Computed values

We ran rev-vdW-DF2 on InBNAs (P3m1) (at 0.5 GPa) and found that its a is 2.968 angstrom, its unit-cell edge length c is 15.46 angstrom, its crystal density is 6.040 g/cm3, its average nearest-neighbour interatomic distance is 2.113 angstrom, its smallest first-neighbour distance of arsenic is 1.992 angstrom and its longest As–X distance (X = first-shell neighbor) is 2.075 angstrom.

When Ni2GeSi (Pmn21) (+3% uniaxial deformation along [100], cell otherwise fixed) is calculated with GGA-PBE, the average nearest-neighbour interatomic distance is 2.336 angstrom, the smallest first-neighbour distance of silicon is 2.292 angstrom and the longest Si–X distance (X = first-shell neighbor) is 2.454 angstrom.

We ran LDA on SrCd2P2 (P-3m1) and found that its lowest ω_opt(Γ) (< 0 if imaginary) is 77.14 1/cm.

When CeTi2Si2Sb (P4mm) is calculated with MACE-MPA-0 (machine-learned potential), the lowest ω_opt(Γ) (< 0 if imaginary) is 66.66 1/cm.

We ran r²SCAN on HfZrN2 (P-3m1) (+0.75% strain applied along the [11-20] axis) and found that its a is 3.162 angstrom, its unit-cell edge length c is 10.89 angstrom, its crystal density is 10.44 g/cm3, its average nearest-neighbour interatomic distance is 2.265 angstrom, its smallest first-neighbour distance of nitrogen is 2.253 angstrom and its longest N–X distance (X = first-shell neighbor) is 2.303 angstrom.

When Fe3CoMnNi (P4mm) (+1.2% [001]/[110] shear strain) is calculated with LDA, the calculated VBM–CBM gap is 0.00 eV.

When V2Se5 (Pbam) is calculated with PET-OMat-S (machine-learned potential), the elastic-constant Debye temperature T_D is 262.7 K.

We ran PBE+D3(BJ) on Ga4TeSe3 (P-3m1) (P-3m1 ordering, 17% unlike pairs) and found that its crystal density is 5.146 g/cm3, its average nearest-neighbour interatomic distance is 2.492 angstrom, its a is 3.856 angstrom and its unit-cell edge length c is 32.24 angstrom.

We ran GGA-PBEsol on LiBiZr2Se6 (Pmm2) and found that its mean atomic volume is 28.5 Å³ per atom.

When HgMg3S4 (Pm) (at a pressure of 4.5 GPa) is calculated with GGA-PBEsol (remark: without LO-TO splitting), the highest-frequency Γ mode without LO–TO splitting is 389 1/cm.

We ran GGA-PBE on wurtzite magnesium telluride (P63mc) (biaxial ε_∥ = +2.4%, (11-20) plane) and found that its (11-20) out-of-plane strain is -2.130 %.

We ran MACE-MPA-0 (machine-learned potential) on GaAl4Sb5 (Cm) (remark: without LO-TO splitting) and found that its highest-frequency Γ mode without LO–TO splitting is 283 1/cm.

We ran GGA-PBEsol on Nb8As3P5 (Cm) ((001) biaxial strain, ε_∥ = +3%, ε_⊥ = 0) (remark: doubtful: the average over energy may be far from the value at the Fermi level itself, and can even change the other way) and found that its mean density of states in a window of roughly ±0.4 eV centred on E_F is 0.307 states/eV per atom.

When Mg3PAs (Pmm2) (-1.5% biaxial strain in the (010) plane) is calculated with GGA-PBEsol (remark: doubtful), the average high-frequency dielectric constant is 8.046.

We ran GGA-PBE on SnZrGe2Si2N8 (Pm) and found that its mean atomic volume is 13.4 Å³ per atom.

When Li3AsTe4 (I-42m) is calculated with GGA-PBE, the m_e* is 0.59 mₑ.

When LuHf2Zr (Pmm2) is calculated with LDA, the formation enthalpy is 0.02 eV per atom.

We ran r²SCAN on InBAs2 (R3m) and found that its formation enthalpy is 0.16 eV per atom.

We ran GGA-PBEsol on Cs4HgP2 (R-3m) and found that its m_e* is 0.30 mₑ.

We ran GGA-PBE on MgZnO2 (Pmn21) and found that its formation enthalpy is -2.05 eV per atom.

We ran MACE-MPA-0 (machine-learned potential) on CuAl4 (Ccce) (at 7.5 GPa) (remark: doubtful: it relaxed to a cell whose proportions differ from the given one's by over 8%) and found that its mean atomic volume is 15.6 Å³ per atom.

When Rb3VSi2O7 (Cmcm) is calculated with PBE+U, the formation enthalpy is -2.67 eV per atom.

When 1T-hafnium(IV) selenide (at a pressure of 4 GPa) is calculated with PET-OMat-S+D3(BJ) (machine-learned potential) (remark: without LO-TO splitting), the highest-frequency Γ mode without LO–TO splitting is 231 1/cm.

We ran r²SCAN+rVV10 on AlGaAsP (Pmm2) (biaxial ε_∥ = +2.4%, (010) plane) and found that its mean atomic volume is 22.2 Å³ per atom.

When a sheet of CuFeCl4 (+1% biaxial strain in its plane) is calculated with GGA-PBE, the E_vac − E_F is 6.35 eV.

When SnSi3C2Ge2 (Pmm2) (biaxial ε_∥ = +0.8%, (001) plane) is calculated with LDA, the mean density of states in a window of roughly ±0.2 eV centred on E_F is 0.255 states/eV per atom.

We ran MACE-MPA-0+D3(BJ) (machine-learned potential) on SnSiO4 (P63mc) and found that its lowest ω_opt(Γ) (< 0 if imaginary) is -140.8 1/cm.

When Ge3SiO8 (P2) (+1% biaxial strain in the (001) plane) is calculated with GLLB-SC, the calculated E_g (direct) is 4.636 eV.

We ran GGA-PBEsol on cubic perovskite KMnF3 (Pm-3m) (-2% biaxial strain in the (001) plane) and found that its highest spin moment of any atom is 4.353 Bohr magnetons, its strain-induced change in total energy is 6.024 meV/atom and its mean in-plane normal stress in the tension-positive convention is -3.074 GPa. In the lab, unstrained KMnF3 (perovskite, Pm-3m) shows an ordered moment of 5 μB (for Mn).

When calcite CaCO3 (R-3c) is calculated with GGA-PBE, the hole eff. mass (directional harmonic avg.) is 2.485 mₑ.

We ran GGA-PBEsol on Li4AuCuSb2 (R3m) ((0001) biaxial strain, ε_∥ = +3%, ε_⊥ = 0) (remark: without LO-TO splitting) and found that its highest-frequency Γ mode without LO–TO splitting is 379 1/cm.

When chalcopyrite copper indium disulfide is calculated with WC, the mean atomic volume is 21.2 Å³ per atom. When CuInS2 (I-42d) is measured, the volume is 21.22 Å³/atom (diffraction).